Calculated properties

We ran r2SCAN+rVV10 on Sb2O9S2 (space group P4_12_12, No. 92) and found that its formation energy is -1.45 eV/atom.
We ran r2SCAN meta-GGA on BiAlCdTe (space group Pmn2_1, No. 31) and found that its bulk modulus is 42 GPa.
Experiment gives MgCa2BaSi2O8 (P-3) a volume of 12.38 Å³/atom (diffraction). We ran r2SCAN meta-GGA on MgCa2BaSi2O8 (space group P-3, No. 147) and found that its volume is 12.4 Å³/atom.
We ran r2SCAN meta-GGA on In2Mg4La (space group Pnnm, No. 58) and found that its net magnetic moment is 0.00 μB/atom.
As measured, Zn2SnO4 (Fd-3m) has an ionisation energy of 7.94 eV. We ran r2SCAN meta-GGA on the (101) surface of inverse spinel Zn2SnO4 (space group Imma) and found that its ionization energy is 5.13 eV.
We ran HSEsol on SnZn7Tl24Cl40 (space group I-4m2, No. 119) and found that its formation energy is -1.12 eV/atom.
When ZnCd2S3 (space group Imm2, No. 44) is calculated with DD-RSH-CAM with spin-orbit coupling, the calculated band gap is 2.95 eV.
When Ta2Hf3Ge3 (space group P6_3/mcm, No. 193) is calculated with r2SCAN meta-GGA, the bulk modulus is 163 GPa.
When Lu2PdO4 (space group P21/c) is calculated with r2SCAN meta-GGA, the net magnetic moment is 0.00 μB/atom.
We ran the study of a defect (r2SCAN, against HSE06's band edges) on a tin substitutional on vanadium in barium pyrovanadate (space group P-1, No. 2) and found that its defect's formation energy in mid-gap, under the growth that favours it is 2.56 eV.
When scandium monogermanide (space group Cmcm, No. 63) is calculated with the RPA on formation and cohesion (on r2SCAN's orbitals), the formation energy by the RPA is -0.83 eV per atom and the cohesive energy by the RPA is 4.73 eV per atom.
We ran r2SCAN+rVV10 on CuB11S12O54 (space group P1, No. 1) (remark: the magnetic order is undecided) and found that its net magnetic moment is 0.03 μB/atom.
We ran r2SCAN+rVV10 on the (210) facet of beta-NaFeO2-type zinc germanium nitride (remark: may be polar) and found that its surface energy is 2.20 J/m2.
We ran the study of a defect (r2SCAN, along one configuration coordinate) on an arsenic substitutional on tin in SnCd2SiP4 (space group I-4, No. 82) and found that its width of the defect's emission band at half its height, at 300 K is 0.26 eV and its defect's Huang-Rhys factor is 5.5.
We ran r2SCAN meta-GGA on the (001) facet of Sc16ZnCa7Se32 (space group C2/m, No. 12) (remark: may be polar) and found that its surface energy is 0.53 J/m2.
We ran r2SCAN meta-GGA on the (111) facet of Y2CaO4 (space group Fd-3m, No. 227) and found that its surface energy is 1.55 J/m2.
As measured, LaFeO3 (Pnma) has a volume of 12.10 Å³/atom (50 K, diffraction). We ran r2SCAN+U on rhombohedral lanthanum ferrite and found that its volume is 12.2 Å³/atom.
We ran r2SCAN meta-GGA on ZnCd2Te2Se (space group Imm2, No. 44) and found that its electronic permittivity by r2SCAN is 7.39.
When GaBi15La16O48 (space group R3, No. 146) is calculated with B3LYP, the calculated band gap with spin-orbit coupling is 4.05 eV, the density is 6.39 g/cm³ and the energy above competing phases is 119 meV/atom.
When Ga5Ba3CsSe10Cl2 (space group P1, No. 1) is calculated with HSE06 hybrid DFT, the calculated least direct gap is 3.47 eV and the calculated band gap with spin-orbit coupling is 3.33 eV.
We ran the study of a defect (r2SCAN, against HSE06's band edges) on Tl on Pb's site in Pb2ZrTiO6 (space group I4mm) and found that its defect's formation energy in mid-gap, under the growth that favours it is 0.00 eV.
When Sr2Ge3 (space group Cmcm, No. 63) is calculated with r2SCAN meta-GGA, the mean energy of a set of vacancies is 0.26 eV.
When the (20-25) facet of β1-InMg3 is calculated with r2SCAN+rVV10, the work function is 3.85 eV.
When Rb2CuF5 (space group P4/mmm) is calculated with r2SCAN meta-GGA, the formation energy is -2.44 eV/atom.